Calculated properties

Formula; Space group; Case; Method; Remark; Phonon-limited resistivity at 300 K [μΩ cm]; measured
TiNbN2; P-3m1; -; PBEsol; -; 46; -
W; Im-3m; -2% biaxial strain in the (111) plane; PBEsol; -; 5; unstrained W (Im-3m): resistivity 5.3 μΩ cm
ZrWAl₆; P4/mmm, no. 123; -; PBEsol; -; 53; -
CrB-type VB; Cmcm; -; PBEsol; -; 9; resistivity 35 μΩ cm (CrB type)
LaIrSi₃; I4mm, no. 107; ε_biax = -2% in the (001) plane; PBEsol; -; 23; -
KAu2; P6/mmm; -; PBEsol; -; 12; -
Na; Im3̄m, no. 229; ε_biax = +0.5% in the (110) plane; PBEsol; -; 4; unstrained Na (Im-3m): resistivity 4.3 μΩ cm (273 K)
B2 CuPd; Pm3̄m, no. 221; -; r²SCAN; -; 4; resistivity 5.48 μΩ cm (polycrystal, 295 K, resistometry)
ZrWN; P3m1, no. 156; using the TiWN cell parameters; r²SCAN; -; 15; -
LaPt₅; P6/mmm, no. 191; -; r²SCAN; -; 23; -
SrAl₄; I4/mmm, no. 139; -; r²SCAN; -; 23; -
C15 LaRh₂; Fd3̄m, no. 227; using the LaPt₂ cell parameters; PBEsol; -; 34; -
W₃Ni; Pm3̄m, no. 221; -; PBEsol; -; 14; -
Li; Im-3m; -1.5% biaxial strain in the (111) plane; r²SCAN; -; 10; unstrained Li (Im-3m): resistivity 8.55 μΩ cm (DC)
L10 NiCu; P4/mmm; -; r²SCAN; -; 4; -
fcc Cu; -; -2.4% biaxial strain parallel to (001), zero out-of-plane strain; PBEsol; -; 1; unstrained Cu (Fm-3m): resistivity 1.67 μΩ cm (pure copper)
Ag; Fm-3m; +0.75% biaxial strain in the (001) plane; PBEsol; doubtful: the k-mesh, or the interpolation on it, may be too coarse; 2; unstrained Ag (Fm-3m): resistivity 1.63 μΩ cm (293 K)
yuanjiangite (AuSn); -; ε_biax = +1.6% in the (112̄0) plane; PBEsol; -; 11; unstrained AuSn (nickel arsenide structure, P63/mmc): resistivity 10 μΩ cm (298 K, approximate)
rock-salt SnAs; Fm-3m; -; r²SCAN; -; 9; resistivity 50 μΩ cm (298 K)
WMoB; P3m1, no. 156; using the WMoC cell parameters; PBEsol; -; 11; -
face-centered cubic Ir; -; ε_biax = +3% in the (001) plane; PBEsol; -; 6; unstrained Ir (Fm-3m): resistivity 5.29 μΩ cm (291 K)
TiNbN; P3m1, no. 156; -; r²SCAN; -; 34; -
Pd; Fm3̄m, no. 225; ε_biax = +2.25% in the (001) plane; r²SCAN; -; 10; unstrained Pd (Fm-3m): resistivity 10.8 μΩ cm (293 K)
C15 HfW₂; Fd3̄m, no. 227; -; PBEsol; -; 11; -
WMo₃N₄; P6̄m2, no. 187; -; PBEsol; -; 15; -
α-Sc; -; -; r²SCAN; -; 57; resistivity 56.2 μΩ cm (electrical conductivity)
bcc Rb; -; -; PBEsol; -; 14; resistivity 12.5 μΩ cm (bcc, 293.15 K)
AlZrC₂; R3̄m, no. 166; using the HfZrC₂ cell parameters; PBEsol; -; 32; -
face-centered cubic Al; -; +1.6% biaxial strain parallel to (111), zero out-of-plane strain; PBEsol; -; 3; unstrained Al (Fm-3m): resistivity 2.8 μΩ cm (bulk value)
B11 ZrAg; P4/nmm, no. 129; -; r²SCAN; -; 16; -
hexagonal close-packed Y; -; ε_biax = +1% in the (0001) plane; PBEsol; -; 47; unstrained Y (hcp, P63/mmc): resistivity 59.6 μΩ cm (298 K)
W₃Mo; P4/mmm, no. 123; -; PBEsol; -; 5; -